Computed values

compound  symmetry  system  functional  remark  result  measured
VSn4Te10  P-3m1  -  rVV10  -  D(E) averaged from about 0.4 eV below to about 0.4 eV above E_F 0.777 states/eV per atom; spin polarization ratio near the Fermi energy 21.38 %; largest atomic spin magnetic moment 1.983 μ_B  -
Mn3FeCo2Ni6  Pmm2  -2% biaxial strain in the (001) plane  PBEsol  -  D(E) averaged from about 0.4 eV below to about 0.4 eV above E_F 1.216 states/eV per atom; spin polarization ratio near the Fermi energy 17.68 %; largest atomic spin magnetic moment 2.646 μ_B; E_strained − E_unstrained 12.71 meV/atom; average of the two in-plane principal stresses (tension taken as positive) -9.760 GPa  -
Ti2SiMoC4  P3m1  -3% (0001) biaxial strain  HSE06  -  D(E) averaged from about 0.4 eV below to about 0.4 eV above E_F 0.242 states/eV per atom  -
Ga2B4N5As  P3m1  lattice fixed to that of Ga2B4N5P  r²SCAN+rVV10  -  D(E) averaged from about 0.4 eV below to about 0.4 eV above E_F 0.217 states/eV per atom  -
Ti3TaMn4  C2/m  -  vdW-DF3-opt1  -  D(E) averaged from about 0.4 eV below to about 0.4 eV above E_F 1.078 states/eV per atom  -
Pd4In3Sn3  P-1  -  r²SCAN+D3(BJ)  -  D(E) averaged from about 0.4 eV below to about 0.4 eV above E_F 0.346 states/eV per atom  -
Mo3VSe3Te5  P3m1  -  rev-vdW-DF2  -  D(E) averaged from about 0.4 eV below to about 0.4 eV above E_F 0.210 states/eV per atom; spin polarization ratio near the Fermi energy -17.91 %; largest atomic spin magnetic moment 0.820 μ_B  -
Ba4SbO6  R-3c  -  HSE06  -  D(E) averaged from about 0.4 eV below to about 0.4 eV above E_F 0.208 states/eV per atom; Hill shear modulus 31.86 GPa; polycrystalline Young's modulus (Hill) 82.67 GPa; elastic stiffness c11 116.0 GPa; elastic stiffness c12 52.55 GPa; elastic stiffness c13 34.32 GPa  -
Ta4TiSSe9  R3m  -  rVV10  -  D(E) averaged from about 0.4 eV below to about 0.4 eV above E_F 0.648 states/eV per atom  -
Os2PO5  I41/amd  -1% uniaxial strain along [001]  BLYP  -  D(E) averaged from about 0.4 eV below to about 0.4 eV above E_F 0.122 states/eV per atom  -
high-temperature trivanadium pentoxide  C2/c  at 7.5 GPa  GAM  -  D(E) averaged from about 0.4 eV below to about 0.4 eV above E_F 0.606 states/eV per atom; spin polarization ratio near the Fermi energy 99.59 %; largest atomic spin magnetic moment 1.806 μ_B  V3O5 (P2/c): ordered moment = 1.28 μB (for V, the largest among four V sites, at 1.5 K, by neutron diffraction, on a powder)
Ag2ZnAlTe4  Aem2  -  r²SCAN+SOC  -  D(E) averaged from about 0.4 eV below to about 0.4 eV above E_F 0.405 states/eV per atom  -
WCoPt2  I4/mmm  ferromagnetic configuration  PBEsol  doubtful: the average over energy may be far from the value at the Fermi level itself, and can even change the other way  D(E) averaged from about 0.4 eV below to about 0.4 eV above E_F 1.057 states/eV per atom  -
NbCo2  P63/mmc  -  r2SCAN  -  D(E) averaged from about 0.4 eV below to about 0.4 eV above E_F 1.138 states/eV per atom; spin polarization ratio near the Fermi energy -20.16 %; largest atomic spin magnetic moment 1.811 μ_B  -
B2Al5As4Bi3  R3m  at 2 GPa  PBEsol  -  D(E) averaged from about 0.4 eV below to about 0.4 eV above E_F 0.159 states/eV per atom  -
BaCoC2O6  R-3m  ↑↓↑↓ spin stacking of (0001) planes  r2SCAN  -  D(E) averaged from about 0.4 eV below to about 0.4 eV above E_F 0.268 states/eV per atom; largest atomic spin magnetic moment 2.641 μ_B; energy difference ΔE relative to the calculation started from ferromagnetic (FM) order 0.41 meV per Co atom  -
Ti2SnMoS8  Pmm2  lattice fixed to that of Ti2VMoS8  r²SCAN+rVV10  -  D(E) averaged from about 0.4 eV below to about 0.4 eV above E_F 0.426 states/eV per atom  -
Hf4Ta4Ti7Mn  P-43m  -  AM05  -  D(E) averaged from about 0.4 eV below to about 0.4 eV above E_F 1.585 states/eV per atom  -
MoAu4  C2/m  +2% biaxial strain in the (010) plane, other dimensions held  r2SCAN  -  D(E) averaged from about 0.4 eV below to about 0.4 eV above E_F 0.517 states/eV per atom; largest atomic spin magnetic moment 2.327 μ_B  -
Mg4Ir4Ga2SiGe  I4mm  -  PBEsol  -  D(E) averaged from about 0.4 eV below to about 0.4 eV above E_F 0.280 states/eV per atom  -
Sn4Si7C  Pm  -1% (010) biaxial strain  r2SCAN  -  D(E) averaged from about 0.4 eV below to about 0.4 eV above E_F 0.125 states/eV per atom; E_strained − E_unstrained 2.284 meV/atom; average of the two in-plane principal stresses (tension taken as positive) -1.557 GPa  -
MoCo2Al  Fm-3m  spins up-down-up-down  LDA  doubtful  D(E) averaged from about 0.4 eV below to about 0.4 eV above E_F 1.272 states/eV per atom; ΔE with respect to the parallel-spin start 25.19 meV per Co atom  -
TiWRu3Co2Ni  I212121  at 8 GPa  PBEsol  -  D(E) averaged from about 0.4 eV below to about 0.4 eV above E_F 0.949 states/eV per atom  -
WV3O8  P2/m  -  SCAN  -  D(E) averaged from about 0.4 eV below to about 0.4 eV above E_F 0.353 states/eV per atom; spin polarization ratio near the Fermi energy 88.64 %; largest atomic spin magnetic moment 1.406 μ_B  -